DFT results

1. Al4 As4 In1 N1 in R3m, in the InGa4NAs4 lattice: B1WC theoretical lowest direct bandgap 0.538 eV
2. Mg3ZnO4 in P4/mmm, -4.5% uniaxial strain along [100]: B1WC theoretical lowest direct bandgap 5.043 eV
3. BiTaO4 (bismuth tantalate) in Cm: DFT-r2SCAN theoretical lowest direct bandgap 3.890 eV [experiment: BiTaO4 (P-1): band gap 2.77 eV (powder, UV-visible diffuse reflectance)]
4. Lu2S2Te in P-3m1, on the lattice of La2S2Te: r2SCAN+D3(BJ)+SOC theoretical lowest direct bandgap 2.363 eV
5. Al2 Mg2 Se1 Te4 in P-3m1, uniaxial strain ∥ [1-100]: +0.5%: ωB97X theoretical lowest direct bandgap 6.086 eV
6. beta-molybdenum disilicide in P6222, [1-100]–[0001] shear strain: +3.6%: PBEsol0 theoretical lowest direct bandgap 1.782 eV
7. zincblende magnesium selenide in F-43m, (110)-plane biaxial strain: +1%: WC theoretical lowest direct bandgap 2.381 eV [experiment: unstrained MgSe (zincblende, F-43m): band gap 4.0 eV]
8. Al1 Ga2 Sb3 in I-4m2, uniaxial strain ∥ [100]: +2.4%: GLLB-SC theoretical lowest direct bandgap 0.573 eV
9. Al4P3As in Amm2: DFT-r2SCAN theoretical lowest direct bandgap 1.794 eV
10. AlSb (aluminum antimonide), uniaxial strain ∥ [111]: -3%: revPBE0 theoretical lowest direct bandgap 2.776 eV [experiment: unstrained AlSb (zincblende, F-43m): smallest direct gap 2.3 eV (295 K, critical point E0, electroreflectance)]
11. Cs1 K1 Na2 Te2 in P-3m1: DFT (LDA) theoretical lowest direct bandgap 1.780 eV
12. Cd2 Mg3 S1 Te4 in R3m: DFT-HSE06 theoretical lowest direct bandgap 1.597 eV